Calculated properties

NH$_2$ adsorbed on the Mo(110) surface precovered with 1.8 × 10^14 CH$_2$CHCH$_2$/cm², in-plane cell area 1.12 nm² by rev-vdW-DF2 → shortest bond from adsorbate N to surface Mo 2.17 Å, longest N-H bond length within the adsorbate 1.03 Å
undercoordinated N atom with a dangling bond and back bonds to two Ga and one Al near the interface between Al$_2$O$_3$ and (0001) Al$_{0.25}$Ga$_{0.75}$N, 1.1 Å into the Al0.25Ga0.75N from interface 2, the N face, (000-1), of Al0.25Ga0.75N against Al2O3, total charge 0, reaction: N• + H2 → N-H + H by HISS (remark: one path at one site in one model; a doubtful saddle; no saddle lies above both ends; not checked against measurements) → energy of the transition state relative to the neutral dangling bond alone and H2 in the gas 0.78 eV
lone titanium adatom on otherwise adsorbate-free β-Si$_3$N$_4$(0001), surface reaction allowed by GGA-PBEsol (remark: the same calculation in r2SCAN+rVV10 missed its lab check; it reacts with the surface, and a lower structure may well be missing; the surface is metastable, as it has a lower form) → binding energy against the free atom (positive if bound) 7.27 eV
the aqueous cleavage of the Si-N bond of Si(OH)3-NHSiH3 (a cluster model of silicon nitride) by HCl, 3 further explicit waters, etchant at 1 mol/L, its parts already together, associative path by DLPNO-CCSD(T)/CBS//B3LYP-D4 plus ωB97M-V/SMD solvation (remark: this method missed its lab check; ωB97M-V's Si-N barriers are far below those from measured etch rates) → Gibbs energy barrier at 25 °C (largest rise from the reactants or any minimum reached first) 46.2 kJ/mol, log10 of the Eyring rate per bond in s⁻¹ (25 °C, 1 mol/L of preassociated etchant) 4.7
SrAu$_2$ [Imma], c > b > a by r²SCAN → lattice constant a 4.761 Å, lattice constant b 7.550 Å, lattice constant c 8.249 Å [experiment: a = 4.7, b = 7.489, c = 8.234 Å (diffraction, on the paper's own axes)]
reaction Nb(Cp)* → Nb* + (Cp)* on Si-terminated NbSi2(10-12) by harmonic transition-state theory on rev-vdW-DF2 (remark: this method missed its lab check on barriers; the surface itself rearranges; a much lower path may exist; DFT didn't follow the whole path) → log10 of the backward rate constant in s⁻¹ (300 °C, per site at unit coverages) 4.5
clean Si(100)-p(2×2) with buckled dimers, reaction BCl3 → BCl2* + Cl*, A = 1.18 nm² per cell by r²SCAN+rVV10 (remark: not checked against measurements) → reaction energy (from the separated reactants to the adsorbed products) -2.37 eV
supported Au_6 cluster on Ru(0001) with a quarter-monolayer (2×2) adlayer of hcp-site O, most favorable lying-down configuration by r²SCAN+rVV10 (remark: the slab's magnetism may be an artefact) → shortest Au-Au distance within the cluster 2.66 Å, shortest distance to a surface Ru atom 2.71 Å, net Bader charge on the cluster -0.78 e, net Hirshfeld spin moment on the cluster 0.0 μB, adhesion energy against the free cluster frozen in this shape (positive if bound) 10.49 eV
wet-etch step in which aqueous H$_2$PO$_4$⁻ breaks the Si-O bond of the SiO$_2$ cluster model SiF$_3$-OSi(OH)$_3$, 3 extra explicit H2O, [etchant] = 1 M, associative pathway by PBE0-D3(BJ)/SMD//B3LYP-D4 (remark: this method missed its lab check; no saddle was found, so a constrained structure stands in for it) → Gibbs energy of the first transition state relative to the separated reactants (Si-O forms, 25 °C) -2.9 kJ/mol
amorphous SiO$_2$ with 4.1 OH per 100 Å² of surface, reaction [C2H2N3]* + MoCl5 → Cl* + [C2H2N3]MoCl4 at a full inhibitor layer of 1,2,4-triazole (bound by triazole + OH* → C2H2N3* + H2O; 3.4 per nm²), 1.45 nm² surface unit cell, gas-phase pressure of 10 Pa by transition-state theory on optB88-vdW//r²SCAN+rVV10 (remark: not checked against measurements; one patch of a glass that a learned potential made; the slab has a lower form; with estimated vibrations) → Arrhenius activation energy of the reaction from the adsorbed state (400 °C) 1.25 eV, log10 of the rate constant of the reaction from the adsorbed state in s⁻¹ (400 °C) 3.8, log10 of the reverse rate constant in s⁻¹ (400 °C) 10.4, log10 of the rate constant of desorption of the gaseous product in s⁻¹ (400 °C) 12.1, log10 of the reaction probability per collision (400 °C) -3.6
RhH(PF$_3$)$_2$* → RhH(PF$_3$)* + PF$_3$* step on Si-terminated RhSi(011), MnP prototype, with b < a < c by rev-vdW-DF2 → Rh-P distance in the transition state (breaking bond) 2.48 Å, magnitude of the transition state's imaginary frequency (rigid slab) 96 cm-1, net Bader charge on the adsorbate in the transition state -0.97 e, zero-point correction to the forward barrier -0.05 eV
gas-phase dissociation InMe(tBu)⁻ → In(tBu)⁻ + CH3 by ωB97M-V//ωB97X-D3(BJ) (remark: not checked against measurements) → dissociation energy at 0 K 2.29 eV
amorphous In-Ga-Zn-O (In:Ga:Zn = 5:1:6), In atom (with a share of the trapped electrons; neighbours O at 2.10, 2.23, 2.31 and 2.47 Å; nearest metal Zn at 2.65 Å; 2.6 Å from the defect) at interstitial H (charge -1; as a hydroxyl; nearest metals Zn at 2.5 Å, In at 2.6 Å, In at 2.6 Å, Ga at 2.7 Å and Zn at 2.9 Å) by HSE06 on r²SCAN geometries (remark: such values missed their lab check, which had only other elements; a learned potential made the glass; it may ionize in a larger cell; metals trap two of the electrons, and in HSE06 such forms are almost never as stable as charge +1) → quadrupole coupling C_Q of ¹¹⁵In -401 MHz, field-gradient asymmetry η 0.32
entrance-channel complex of the gas-phase NbF$_5$ + Al(C$_2$H$_5$)$_3$ → Nb(C$_2$H$_5$)F$_4$ + Al(C$_2$H$_5$)$_2$F exchange reaction, spin-zero state by PW6B95-D3(BJ)//ωB97X-D3(BJ) (remark: not checked against measurements) → enthalpy at 298 K relative to the separated reactants -43.5 kJ/mol
B-tantala, H substitutional on O, Wyckoff position 8f, coordinated by 2 Ta at 1.92 Å on average by r²SCAN → Bader charge of the H atom (defect charge +1) -0.55 e
aqueous oxidation of the Ge-Ge bond of GeH2(GeH3)-GeH3 (a cluster model of germanium) by H2O2 with NH3, 3 additional explicit water molecules, 1 M preassociated etchant, single-step oxidation by ωB97M-V/SMD//B3LYP-D4 (remark: this method missed its lab check; probably too high, as this functional overestimates saddles with a long O-O bond) → Gibbs energy of the transition state relative to the separated reactants (2 Ge-O bonds form, Ge-Ge breaks and O-O breaks, 25 °C) 148.1 kJ/mol
InGaZnO$_4$ (amorphous, low density, 5.53 g/cm³), In atom (bonded to 5 O at 2.04 to 2.30 Å), quenched, defect-free, sample ID 7 by r²SCAN (remark: such values missed their lab check, which had only other elements; a learned potential made the glass) → quadrupole coupling C_Q of ¹¹⁵In -337 MHz, field-gradient asymmetry η 0.74
gas-phase dissociative electron attachment e⁻ + AlPhCl → AlPh⁻ + Cl by B2GP-PLYP-D3(BJ)//ωB97X-D3(BJ) (remark: not checked against measurements) → thermochemical threshold energy at 0 K 3.40 eV
gas-phase reaction GeI4 + H2S → GeI3(SH) + HI by CCSD(T)//PBE0-D3(BJ) (remark: not checked against measurements) → reaction enthalpy at 298 K 31.3 kJ/mol
wurtzite aluminum nitride [P6$_3$mc], La substitutional on Al, isotropic average, with 1e20 neutral defects per cm³ by HSE06 (partly with r²SCAN force constants) + T-matrix and Boltzmann transport (remark: the same calculation in r2SCAN missed its lab check; from a small supercell, whose images affect the defect strongly) → lattice thermal conductivity at 300 K (free paths limited by boundaries to 20 nm) 27.7 W/(m K), lattice thermal conductivity at 300 K (free paths limited by boundaries to 100 nm) 54.8 W/(m K), lattice thermal conductivity at 300 K (free paths limited by boundaries to 1000 nm) 78.2 W/(m K)
amorphous In-Ga-Zn-O (In:Ga:Zn = 2:1:3), O atom (bonded to 1 In, 2 Ga and 1 Zn; 3.35 Å from the defect) at interstitial H (charge +1; as a hydroxyl; nearest metals Zn at 2.5 Å, In at 2.7 Å, In at 2.7 Å, In at 2.7 Å and Zn at 2.9 Å) by r²SCAN (remark: such values missed their lab check; a learned potential made the glass; includes a lasting rearrangement of the glass) → quadrupole coupling C_Q of ¹⁷O 2.30 MHz, field-gradient asymmetry η 0.63
anatase-phase TiO$_2$ with 1 Ti replaced by Y and 1 O replaced by Cl in a cell of 16 formula units, lowest arrangement found, stress-free, space group Pm, the ideal anatase cell's axes a ≤ b, single domain at 0 K and fixed strain by GGA-PBEsol (remark: the same calculation in r2SCAN+rVV10 missed its lab check; the cell is polar, so this may be a frozen ferroelectric's response) → permittivity between fields of ±1 MV/cm (along b) 79.1, polarization induced by 1 MV/cm (along b) 6.91 μC/cm², energy density stored at 1 MV/cm (along b) 3.21 J/cm³
conversion of adsorbed AlH$_3$Br and adsorbed TiBr$_3$ into adsorbed TiHBr$_3$ and adsorbed AlH$_2$Br on Al-terminated Al$_3$Ti(110) by harmonic transition-state theory on optB88-vdW//rev-vdW-DF2 (remark: the same calculation in rev-vdW-DF2 missed its lab check on barriers; the program warned about an electronic state; no saddle was found on the path) → log10 of the forward rate constant in s⁻¹ (200 °C, per site at unit coverages) 10.9, log10 of the forward rate constant in s⁻¹ (300 °C, per site at unit coverages) 11.4, log10 of the forward rate constant in s⁻¹ (400 °C, per site at unit coverages) 11.7
H$_2$ on the Si-terminated C49-TiSi$_2$(021) surface (a < c < b) by rev-vdW-DF2 → zero-point energy change on adsorption 0.02 eV, net Bader charge on the adsorbate -0.01 e, work function change on adsorption (one adsorbate per 1.36 nm²) 0.00 eV, highest harmonic wavenumber of the adsorbate 4275 cm-1
the gas-phase dissociation AlCl3(CO) → AlCl3 + CO by ωB97M-V//ωB97X-D3(BJ) (remark: not checked against measurements) → bond dissociation energy at 0 K 0.46 eV
wurtzite AlN with Mg on 4.17% of the cation sites and Ti on 4.17% of the cation sites, stress-free, one quasi-random Al44Mg2Ti2N48 cell by r²SCAN (remark: the same calculation in r2SCAN+rVV10 missed its lab check) → electromechanical coupling kt² 7.4 %
tungsten disilicide (WSi$_2$) [I4/mmm], suspended (001)-oriented film, 1.95 nm in thickness,, 15-atomic-layer slab, Si-terminated on both sides, unrelaxed spacing of 1.29 Å to the subsurface W layer, T = 300 K, transport along [010], projected onto atomic spheres by r²SCAN → share of the ballistic conductance (layer 1 from the top, Si) 7.5 %, share of the ballistic conductance (layer 2 from the top, W) 23.2 %, share of the ballistic conductance (layer 3 from the top, Si) 0.7 %, share of the ballistic conductance (layer 4 from the top, Si) 1.4 %, share of the ballistic conductance (layer 5 from the top, W) 10.7 %, share of the ballistic conductance (layer 6 from the top, Si) 0.9 %
gas-phase ligand exchange Al(CH3CH(CH3)O)(CH3)2 + AlH3 → AlH(CH3CH(CH3)O)(CH3) + AlH2(CH3) by PBE0-D3(BJ)//ωB97X-D3(BJ) (remark: not checked against measurements) → reaction enthalpy at 298 K -0.2 kJ/mol
amorphous In-Zn oxide (In:Zn = 2:1), In atom (bonded to 6 O; 3.25 Å from the defect) at an O vacancy (charge +2; the missing O was bonded to 3 In; nearest metals In at 2.2 Å, In at 2.2 Å, In at 2.8 Å, In at 3.3 Å and In at 3.6 Å) by r²SCAN (remark: not checked against measurements; a learned potential made the glass; includes a lasting rearrangement of the glass; without the cell's charged background, about 0.2 eV higher per unit of positive charge; with the core hole its sign may differ) → initial-state In 1s binding-energy shift (relative to its element's mean in the defect-free film) 0.12 eV, initial-state In 1s binding-energy shift (relative to the same atom without the defect) 0.01 eV
Si-doped antipolar orthorhombic Pbca HfO$_2$ with 6.25% of the cation sites occupied by Si, coherent with the (001) plane of the polar phase at +3% biaxial strain, in its own most stable orientation, one SQS supercell (Hf$_{30}$Si$_2$O$_{64}$) by GGA-PBEsol (remark: not checked against measurements) → energy relative to the monoclinic film 133.2 meV per formula unit
Li + S system (two neutral atoms in free space), lowest state found, E(AB) − E(A) − E(B) by scalar-relativistic CCSD(T) (remark: not checked against measurements) → interaction energy (0.3 Å apart) 569.7 eV, interaction energy (0.35 Å apart) 409.4 eV, interaction energy (0.4 Å apart) 297.1 eV, interaction energy (0.45 Å apart) 217.7 eV, interaction energy (0.5 Å apart) 161.4 eV, interaction energy (0.6 Å apart) 92.20 eV
amorphous In-Ga-Zn oxide (In:Ga:Zn = 4:1:1), Zn atom (bonded to 4 O; 3.70 Å from the defect) at an O vacancy (charge +2; the missing O was bonded to 1 In, 1 Ga and 2 Zn; nearest metals In at 2.3 Å, Zn at 2.4 Å, Zn at 2.5 Å, Ga at 3.1 Å and Zn at 3.2 Å) by r²SCAN (remark: not checked against measurements; a learned potential made the glass; includes a lasting rearrangement of the glass; without the cell's charged background, about 0.2 eV higher per unit of positive charge; with the core hole its sign may differ) → initial-state Zn 1s binding-energy shift (relative to its element's mean in the defect-free film) -0.41 eV, initial-state Zn 1s binding-energy shift (relative to the same atom without the defect) -0.14 eV